Task: estimate the PET-OMat-S (machine-learned potential) result for TaO$_{2}$ (tantalum oxide) in I4$_{1}$/a.
Answer: volume 12 Å³ per atom

As measured, PtPb4 (P4/nbm) has a volume of 26.55 Å³/atom (diffraction).
Task: estimate the EAM (force field) result for intermetallic PtPb$_{4}$ in P4/nbm (remark: doubtful: it relaxed to a cell whose proportions differ from the given one's by over 8%).
Answer: volume 29 Å³ per atom

Q: What does DFT-PBE give for ordered Ga$_{1.5}$Al$_{0.5}$PBi in Amm2?
A: The volume is 27 Å³ per atom.

When unstrained FeNi3 (Pm-3m) is measured, the volume is 11.14 Å³/atom (diffraction).
Q: What does MACE-MPA-0 (machine-learned potential) give for L12 FeNi$_{3}$ (+1.5% [111] uniaxial strain)?
A: The volume is 11 Å³ per atom.

Q: What does DFT-PBEsol give for LiAgF$_{2}$ (lithium silver fluoride) in I$\bar{4}$2d?
A: The volume is 12 Å³ per atom.

Task: estimate the PET-OMAD-S (machine-learned potential) result for D023 Pd$_{3}$Tl (+1.5% isotropic strain within the (110) plane).
Answer: volume 16 Å³ per atom

Task: estimate the DFT-PBEsol result for Hf$_{3}$Nb$_{2}$Cr$_{3}$N$_{8}$ (hafnium niobium chromium nitride) in Pm.
Answer: volume 10 Å³ per atom

Q: What does PET-OMat-S (machine-learned potential) give for LiZnSb in P63mc (-2.4% uniaxial strain along [010])?
A: The volume is 21 Å³ per atom.

Task: estimate the GFN1-xTB (tight binding) result for Ti$_{3}$V$_{2}$CN$_{4}$ in R$\bar{3}$m (-2.4% [11$\bar{2}$0] uniaxial strain).
Answer: volume 8 Å³ per atom

When Pt (Fm-3m) is measured, the volume is 15.09 Å³/atom (diffraction).
Q: What does DFT (LDA) give for fcc Pt?
A: The volume is 15 Å³ per atom.

Experiment gives NaO (P-62m) a volume of 12.40 Å³/atom (diffraction).
Q: What does DFT-PBE give for NaO (sodium oxide) in P6$_{3}$/mmc?
A: The volume is 17 Å³ per atom.

Q: What does GFN1-xTB (tight binding) give for ordered Ga$_{0.75}$Al$_{0.25}$P$_{0.25}$As$_{0.75}$ in Cm?
A: The volume is 23 Å³ per atom.

Task: estimate the DFT (r2SCAN) result for Hf3Nb2O10 in I4/mmm (-2.4% biaxial strain in the (001) plane).
Answer: volume 10 Å³ per atom

Task: estimate the DFT-PBE result for ordered Hf$_{0.5}$Zr$_{0.5}$Ta$_{0.5}$Nb$_{0.5}$O$_{4}$ in Cmm2 (+1% [100] uniaxial strain).
Answer: volume 13 Å³ per atom

Task: estimate the DFT-PBEsol result for Hf$_{2}$NbN$_{3}$ (hafnium niobium nitride) in P$\bar{3}$m1 (+3% [0001] uniaxial strain).
Answer: volume 11 Å³ per atom

Experiment gives TiO2 (P42/mnm) a volume of 10.39 Å³/atom (diffraction).
Q: What does DFT-PBE give for TiO2 in P3221?
A: The volume is 20 Å³ per atom.

In the lab, SiC (R3m) shows a volume of 10.34 Å³/atom (27-layer polytype, diffraction).
Q: What does DFT-PBEsol give for 27R-SiC in R3m?
A: The volume is 10 Å³ per atom.

Task: estimate the PBE+D3(BJ) result for SnTe$_{2}$ (tin telluride) in P6$_{3}$mc.
Answer: volume 30 Å³ per atom

Task: estimate the PET-MAD-S 1.6 (machine-learned potential) result for Rb$_{2}$Sn$_{2}$H$_{5}$Br in P4/mmm.
Answer: volume 22 Å³ per atom

Task: estimate the DFT-PBEsol result for intermetallic MnFeNi$_{6}$ in P4/mmm (+0.5% isotropic strain within the (001) plane).
Answer: volume 11 Å³ per atom

Q: What does DFT-PBE give for KAgTe (potassium silver telluride) in P4/nmm (+0.5% [100] uniaxial strain)?
A: The volume is 32 Å³ per atom.

Task: estimate the GFN1-xTB (tight binding) result for Mo3ReS4Se4 in P3m1 (remark: doubtful: it relaxed to a cell whose proportions differ from the given one's by over 8%).
Answer: volume 19 Å³ per atom

Task: estimate the EAM (force field) result for intermetallic FeCo$_{2}$ in I4/mmm.
Answer: volume 11 Å³ per atom

Q: What does DFT (r2SCAN) give for AgBiV$_{4}$O$_{12}$ (silver bismuth vanadium oxide) in P$\bar{1}$ (at 5 GPa)?
A: The volume is 12 Å³ per atom.

Q: What does PET-MAD-S 1.6 (machine-learned potential) give for ordered Sc$_{0.6}$In$_{0.4}$N in R$\bar{3}$m?
A: The volume is 12 Å³ per atom.

When unstrained Si (Fd-3m) is measured, the volume is 20.02 Å³/atom (298 K, diffraction).
Q: What does DFT-PBEsol give for hexagonal diamond Si in P6$_{3}$/mmc (+0.8% [0001] uniaxial strain)?
A: The volume is 20 Å³ per atom.

Q: What does DFT-PBE give for intermetallic WCu in P4/nmm?
A: The volume is 14 Å³ per atom.

Q: What does rSCAN give for zinc-blende AlP?
A: The volume is 20 Å³ per atom.

Measurements on Nb (Im-3m) find a volume of 17.98 Å³/atom (diffraction).
Q: What does RPBE give for Nb in Im-3m?
A: The volume is 18 Å³ per atom.

Q: What does DFT-PBE give for MgCu$_{3}$S$_{3}$Se in Pm?
A: The volume is 20 Å³ per atom.

Q: What does PET-OMat-S (machine-learned potential) give for ordered InGa$_{0.5}$Al$_{0.5}$S$_{3}$ in P$\bar{6}$m2?
A: The volume is 21 Å³ per atom.

Q: What does DFT (LDA) give for SnPb$_{5}$C$_{4}$Ge$_{2}$ in P3m1 (at 1 GPa)?
A: The volume is 20 Å³ per atom.